Calculated properties

crystal & symmetry & case & functional & remark & result & experiment \\
\hline
SSe$_{3}$Y$_{4}$ & P4/mmm, No. 123 & - & r²SCAN+rVV10 & - & net moment 0.0 μB/atom & - \\
AgCl$_{4}$Cu$_{2}$Rb & I222, No. 23 & - & HSEsol & - & static permittivity 6 & - \\
VBrF2 & C2/m & temperature: 300 & r²SCAN+U+rVV10 & - & share of the heat-carrying phonons' scattering that is by four-phonon collisions at 300 K by the Boltzmann equation in r2SCAN+U 13.0 %; free path beyond which half of the heat is carried at 300 K by the Boltzmann equation in r2SCAN+U 19.8 nm & - \\
C & Immm, No. 71 & - & phonons at Γ and the response to a field (r²SCAN+rVV10) & - & static permittivity, as AMSET was given it 5.4; polar phonon's effective energy 80 meV & - \\
CrGe$_{2}$Li$_{6}$Mg$_{3}$O$_{12}$ & P1, No. 1 & - & r²SCAN+U & - & calculated band gap with spin-orbit coupling 2.50 eV & - \\
O$_{27}$Pt$_{8}$Y$_{8}$ & C2, No. 5 & temperature: 300, grain: 50 & Boltzmann equation in r²SCAN & - & mean lattice thermal conductivity at 300 K by the Boltzmann equation in r2SCAN 14.45 W/(m K); lattice thermal conductivity in its worst direction at 300 K by the Boltzmann equation in r2SCAN 12.92 W/(m K); ratio of the best direction's lattice thermal conductivity to the worst's at 300 K by the Boltzmann equation in r2SCAN 1.19; mean width of the phonons, as a share of their frequency, at 300 K by the Boltzmann equation in r2SCAN 1.38 %; share of the lattice thermal conductivity that is tunnelling between modes at 300 K by the Boltzmann equation in r2SCAN 3.75 %; mean lattice thermal conductivity in r2SCAN at 300 K in grains of 50 nm 3.9 W/(m K) & - \\
B$_{2}$S$_{4}$W & P$\bar{3}$m1, No. 164 & - & r²SCAN+rVV10 & - & density 5.06 g/cm³; energy above competing phases 14 meV/atom; cohesive energy 5.42 eV/atom & - \\
Br$_{2}$Ca$_{2}$O & P2$_{1}$/m, No. 11 & - & r²SCAN & - & electrons' distance to the next band at their edge 0.11 eV; holes' least distance to the next band, among the states near their edge 0.09 eV; hole mass in the lightest direction 1.39 mₑ; distance from the holes' edge to the other spin's 0.00 eV; holes' distance to the next band at their edge 0.30 eV & - \\
Ag$_{2}$S$_{3}$Si & Cmc2$_{1}$, No. 36 & - & r²SCAN & - & bulk modulus 57 GPa & - \\
tetragonal rutile O$_{2}$Sn & - & - & r²SCAN & - & volume 12 Å³/atom & volume 11.91 Å³/atom (diffraction) \\
AlGe$_{4}$In$_{7}$Li$_{4}$Sb$_{4}$ & P2, No. 3 & - & r²SCAN+rVV10 with the gap of HSE06, with independent particles & - & film's extinction coefficient k at 365 nm 2.73; film's refractive index n at 365 nm 4.17 & - \\
YHfN2 & Fd-3m & - & r²SCAN & - & bulk modulus 224 GPa & - \\
Hf$_{3}$Ir$_{2}$Os$_{4}$Sc$_{3}$ & P4/mmm, No. 123 & - & r²SCAN & - & phonon-limited resistivity at 300 K 3 μΩ cm & - \\
chalcopyrite ZnGeSb2 & I-42d & start: HSE06 & G0W0@HSE06 with spin-orbit coupling & - & margin of the class by G0W0 0.46 eV; inversion energy by G0W0 (negative if inverted) 0.46 eV & - \\
SeSi & Cmc2$_{1}$, No. 36 & - & HSE06 with spin-orbit coupling & - & excess of the least direct gap over the band gap by HSE06 with spin-orbit coupling 0.00 eV; narrowing of HSE06's band gap by spin-orbit coupling 0.01 eV & - \\
W4FeB4 & Amm2 & - & Meep, on r²SCAN & - & contrast of the mask's dense lines 95.4 %; mask's difference in best focus between two pitches 5.4 nm & - \\
PdScZn & Cmcm, No. 63 & - & r²SCAN & - & shear modulus 46 GPa; Young's modulus 122 GPa & - \\
Sc3O4 & Cmmm & (131) surface & r²SCAN & - & surface energy 1.1 J/m2 & - \\
BiC$_{2}$KO$_{6}$ & P2$_{1}$, No. 4 & - & rev-vdW-DF2 & - & energy of formation -1.6 eV/atom & - \\
Ni$_{5}$PdS$_{4}$ & C2, No. 5 & (10$\bar{1}$) surface, spin polarization neglected & r²SCAN & - & surface energy 0.9 J/m2 & - \\
alpha-O$_{5}$SV & - & - & r²SCAN+U+rVV10 & - & density 3.52 g/cm³; energy above competing phases 11 meV/atom & density 3.36 g/cm³ (α, powder, X-ray density) \\
Hf$_{2}$N$_{3}$Ti$_{2}$ & C2/m, No. 12 & - & r²SCAN+DMFT at 600 K with no U on the anions & - & weight of the conductivity under 0.5 eV by DMFT, as a share of the bands' 101 %; daylight transmittance of a metal's 10 nm film by DMFT 25 %; solar absorptance of a flat surface by DMFT 44 %; absorption coefficient at 5000 nm by DMFT 33.5 per μm; reflectance at 5000 nm by DMFT 90 %; paramagnet's gap in DMFT's optics 0.0 eV & - \\
O$_{5}$Te$_{2}$ & P2$_{1}$/c, No. 14 & - & HSE & - & calculated least direct gap 3.33 eV; density 5.43 g/cm³; energy above competing phases 6 meV/atom & O5Te2 (P21): density 5.69 g/cm³ \\
ThHO & F-43m & - & r²SCAN & - & volume 14 Å³/atom & - \\
BeGeHTb & P4/nmm, No. 129 & - & r²SCAN & - & phonon-limited resistivity at 300 K 57 μΩ cm & - \\
O$_{8}$Sb$_{2}$W & Pc, No. 7 & - & HSE & - & calculated band gap 2.9 eV & - \\
Ga$_{2}$N$_{4}$SnZn & P$\bar{4}$2m, No. 111 & - & r²SCAN & - & volume 12 Å³/atom & - \\
Dy$_{2}$LiNbO$_{6}$ & R3, No. 146 & - & HSEsol & 4f levels left out & calculated least direct gap 5.70 eV; calculated band gap with spin-orbit coupling 5.55 eV & - \\
Mg3SiB4 & P-6m2 & (10-13) surface & r²SCAN & - & surface energy 1.4 J/m2 & - \\
AlBCaO$_{4}$ & Ccc2, No. 37 & - & r²SCAN & - & energy of formation -3.1 eV/atom & - \\
AlCuTe$_{2}$ & I$\bar{4}$2d, No. 122 & - & r²SCAN & - & density 5.24 g/cm³; energy above competing phases -35 meV/atom; cohesive energy 3.43 eV/atom & density 5.47 g/cm³ (chalcopyrite, 298 K) \\
Al$_{2}$Br$_{4}$Cl$_{2}$F$_{4}$H$_{14}$Mg$_{2}$O$_{14}$Zn$_{5}$ & P$\bar{1}$, No. 2 & - & r²SCAN+rVV10 & - & bulk modulus 37 GPa & - \\